Zr4ZnCdN (P-1) (on the lattice of Zr4ZnCdO) was studied in HSE06, where its theoretical VBM–CBM gap equals 0.00 eV.

Within HSE06, monoclinic strontium copper tungstate (C2/m) is found to have a theoretical VBM–CBM gap of 3.16 eV.

Within PET-OMat-S (machine-learned potential), germanium-III is found to have a volume of 21.6 Å³ per atom. Experimentally, it has a volume of 20.45 Å³/atom (diffraction).

tetragonal PbCdCu2Te4 (I-42m) was studied in PET-OMat-S (machine-learned potential), where its frequency of the lowest Γ-point optical mode (negative values denote imaginary frequencies) equals 40.14 cm^-1.

PdPtCu2O4 (P2/m) (-1% uniaxial strain along [001]) was studied in optB88-vdW, where its theoretical VBM–CBM gap equals 0.00 eV.

Within HSE06, Mg3LiAg2 (P4/mmm) (remark: doubtful: it includes the strain energy of another functional's geometry) is found to have a heat of formation of -0.19 eV per atom.

Within HISS, trigonal NbHfS4 (P-3m1) is found to have a theoretical VBM–CBM gap of 0.00 eV.

Within HSE06, monoclinic CdPb4Te5 (C2/m) (at 4.5 gigapascals) is found to have a distance from Cd to its farthest first-shell neighbor of 3.030 angstrom and a volumetric strain of -8.139 %.

trigonal diniobium carbide (P-3m1) ((10-10) biaxial strain, ε = +2.25%) was studied in r2SCAN, where its c-axis length equals 5.087 angstrom, its density equals 7.562 g cm⁻³, its nearest-neighbor distance averaged over all atoms equals 2.182 angstrom, its minimum distance from C to its nearest neighbors equals 2.182 angstrom, its distance from C to its farthest first-shell neighbor equals 2.224 angstrom and its strain perpendicular to the (10-10) plane equals -1.737 %. Experimentally, unstrained Nb2C (Mo2C type, P-3m1) has a density of 7.85 g/cm³ (x-ray). Experimentally, unstrained Nb2C (Mo2C type, pseudohexagonal, P-3m1) has a = 3.128, c = 4.974 Å.

MgZnSSe (P63mc) was studied in HSE06+BSE, where its reflectance at 589 nm equals 18.92 % and its real part of the complex refractive index at 589 nm equals 2.540.

Within rMS-RPBEl, Ni2PdAuSn2 (P4/nmm) (remark: doubtful: it includes the strain energy of another functional's geometry) is found to have a heat of formation of -0.23 eV per atom.

Within HSE06, tetragonal ZnCd2Se2Te (I-4m2) is found to have a theoretical VBM–CBM gap of 1.52 eV.

triclinic Mn2VTiS8 (P-1) (P-1 site ordering, fraction of unlike pairs = 67%) was studied in HSE06, where its theoretical VBM–CBM gap equals 0.00 eV.

Co4Ni3Ga (I4/mmm) was studied in MACE-MPA-0 (machine-learned potential), where its Hill-averaged shear modulus G_H equals 85.18 GPa, its E_Hill equals 222.3 GPa, its c11 equals 276.7 GPa, its c12 equals 171.2 GPa, its c13 equals 150.6 GPa and its c33 equals 228.6 GPa.

Within optB88-vdW, monoclinic GaAs5 (Cc) is found to have a volume of 25.9 Å³ per atom.

cubic Fe13Ge3 (Pm-3m) (uniaxially strained by +3% along [111]) was studied in MS1, where its magnetization M equals 1.76 μ_B/atom.

Within SCAN, trigonal Mo2Ta4C3 (P3m1) is found to have a theoretical VBM–CBM gap of 0.00 eV.

Within r²SCAN+rVV10, epsilon-molybdenum trioxide ((001) biaxial strain, ε = -1.5%) is found to have a distance from Mo to its farthest first-shell neighbor of 1.922 angstrom and a strain perpendicular to the (001) plane of 2.206 %.

Within MACE-MPA-0 (machine-learned potential), tetragonal Bi3CoRh4La2 (P-4m2) is found to have a heat of formation of -0.42 eV per atom.

Within PBEsol, B2 AlPd (Pm-3m) is found to have a DOS within ~0.2 eV of E_F of 0.317 states/eV per atom and a Fermi velocity averaged over the Fermi surface of 10.43 10⁵ m/s.

cubic AlPtTa6 (Pm-3) was studied in r2SCAN, where its DOS within ~0.2 eV of E_F equals 1.086 states/eV per atom, its Hill-averaged shear modulus G_H equals 104.9 GPa, its E_Hill equals 270.8 GPa, its c11 equals 404.7 GPa, its c12 equals 121.9 GPa and its c44 equals 85.71 GPa.

PbAs (P-3m1) was studied in r²SCAN+rVV10, where its density equals 7.889 g cm⁻³, its nearest-neighbor distance averaged over all atoms equals 2.762 angstrom, its unit cell dimension a equals 4.244 angstrom, its c-axis length equals 7.615 angstrom and its shortest distance between lead and a neighbouring atom equals 2.762 angstrom.

TaW2Pb (Ama2) was studied in PBEsol, where its volume equals 17.5 Å³ per atom.

Within r2SCAN, tetragonal Co2NiTi (P4/mmm) (remark: doubtful) is found to have a volume of 11.6 Å³ per atom.

Within r²SCAN+SOC, tetragonal Cd6ZnBa (P4/mmm) ((110) biaxial strain, ε = +1%) is found to have a DOS within ~0.2 eV of E_F of 0.457 states/eV per atom.

Within DD-RSH-CAM, monoclinic C6H2I4 (P2_1/c) is found to have a theoretical VBM–CBM gap of 4.28 eV.

Cu3Au-type InNi3 (+4.5% [001]/[110] shear strain) was studied in optB86b-vdW, where its magnetization M equals 0.18 μ_B/atom.

Within optB86b-vdW, trüstedtite (trinickel tetraselenide) (remark: doubtful: it includes the strain energy of another functional's geometry) is found to have a heat of formation of -0.32 eV per atom.

orthorhombic Pd2Ni2Pt4Mg (Imm2) was studied in PBEsol, where its magnetization M equals 0.15 μ_B/atom.

Within MACE-MPA-0 (machine-learned potential), trigonal ZrSiC2 (P3m1) ((0001) biaxial strain, ε = +0.75%) is found to have a volume of 13.6 Å³ per atom.

Within WC, tetragonal GaIn3As3P (P4/mmm) is found to have a DOS within ~0.2 eV of E_F of 0.523 states/eV per atom.

tetragonal SiGeS4 (I-4) ((100) biaxial strain, ε = -2%) was studied in PBEsol (remark: doubtful), where its hole effective mass m_h* harmonically averaged over directions equals 0.998 m0.